{"compound": "CuBGe4N4", "space_group": "No. 215", "method": "PET-MAD-S 1.6+D3(BJ) (machine-learned potential)", "volume [Å³/atom]": 26}
{"compound": "LiLaNiSi", "space_group": "No. 216", "method": "B3LYP", "lowest optical phonon at the zone centre (negative if imaginary) [cm⁻¹]": 77.27}
{"compound": "caesium nitrite (CsNO2)", "space_group": "No. 152", "method": "DFT (LDA)", "formation energy [eV/atom]": -1.2, "measured": "CsNO2 (Pm-3m): formation enthalpy = -85 kcal/mol (298 K)"}
{"compound": "4H-zinc monosulfide", "space_group": "No. 186", "system": "(11-20) plane strained biaxially by +1%", "method": "PET-MAD-S 1.6 (machine-learned potential)", "volume [Å³/atom]": 20, "measured": "unstrained ZnS (4-layer polytype, P63mc): volume = 19.81 Å³/atom (diffraction)"}
{"compound": "CaAgBi", "space_group": "No. 186", "method": "r2SCANh", "calculated band gap [eV]": 0.4}
{"compound": "LiCuCl3", "space_group": "No. 36", "method": "r2SCAN+D3(BJ)", "volume [Å³/atom]": 20}
{"compound": "CaAg6Ge2", "space_group": "No. 123", "system": "(001) plane strained biaxially by -1%", "method": "DFT-r2SCAN", "remark": "doubtful: the k-mesh, or the interpolation on it, may be too coarse", "shortest distance from Ag to its first shell of neighbours [Å]": 2.615}
{"compound": "ZrVNi2Ge4", "space_group": "P4mm", "method": "SevenNet-l3i5 (machine-learned potential)", "bulk modulus [GPa]": 119}
{"compound": "HfTiIr4Zn2", "space_group": "I-4m2", "system": "+0.8% biaxial strain in the (001) plane", "method": "GAM", "density of states within about 0.4 eV of the Fermi level [states/eV per atom]": 0.371}
{"compound": "CrBiS2", "space_group": "No. 12", "method": "DFT-HSE06", "calculated band gap [eV]": 0.0}
{"compound": "C18H14O2S2", "space_group": "No. 2", "method": "OFR2", "remark": "doubtful", "hole mass (harmonic mean over directions) [m_e]": 1.581}
{"compound": "In4NSb3", "space_group": "No. 160", "method": "GAM", "density of states within about 0.2 eV of the Fermi level [states/eV per atom]": 0.185}
{"compound": "niggliite (PtSn)", "system": "+3.6% [11-20]/[1-100] shear strain", "method": "DFT (LDA)", "density of states within about 0.2 eV of the Fermi level [states/eV per atom]": 0.385, "mean Fermi velocity [10⁵ m/s]": 9.311, "energy relative to the unstrained cell [meV/atom]": 1.221, "shear stress [GPa]": 0.689}
{"compound": "SrCaCu2F8", "space_group": "No. 97", "method": "DFT-r2SCAN", "largest spin moment on one atom [μB]": 0.755}
{"compound": "Ni2BC", "space_group": "No. 6", "method": "DFT-PBEsol", "volume [Å³/atom]": 8}
{"compound": "AgCu2AsTe4", "space_group": "I-42m", "method": "DFT-PBEsol", "volume [Å³/atom]": 27}
{"compound": "Zr2Fe2Ir4CoNi3Ga4", "space_group": "No. 42", "method": "PBEsol+DMFT", "largest lasting moment of a d shell in the paramagnet [μB]": 2.349, "largest instantaneous moment of a d shell [μB]": 2.607}
{"compound": "BaSn2Te3", "space_group": "No. 164", "system": "P3m1 chemical order, 17% hetero-pairs", "method": "GLLB-SC", "calculated band gap [eV]": 0.9}
{"compound": "HfPt2S2Se4", "space_group": "No. 156", "system": "at 0.5 gigapascals", "method": "HSE12s", "calculated smallest direct gap [eV]": 1.497}
{"compound": "SnPt3S4Se4", "space_group": "P3m1", "system": "at 1 GPa", "method": "rMS-RPBEl", "density of states within about 0.4 eV of the Fermi level [states/eV per atom]": 0.119}
{"compound": "bcc sulfur(VI) fluoride", "system": "at 8 gigapascals", "method": "DFT (LDA)", "remark": "doubtful: the pseudopotential, basis or grid may have caused an error", "volume [Å³/atom]": 10, "measured": "SF6 (C2/m) at ambient pressure: volume = 12.64 Å³/atom (diffraction)"}
{"compound": "NbCoCu4", "space_group": "No. 216", "system": "at the lattice parameters of NbIrCu4", "method": "r2SCAN+rVV10", "magnetic moment [μB/atom]": 0.1}
{"compound": "Co2Pd8Ga", "space_group": "No. 12", "method": "DFT-PBEsol", "volume [Å³/atom]": 14}
{"compound": "ZnTi2O4", "space_group": "No. 227", "method": "DFT-PBEsol", "volume [Å³/atom]": 11}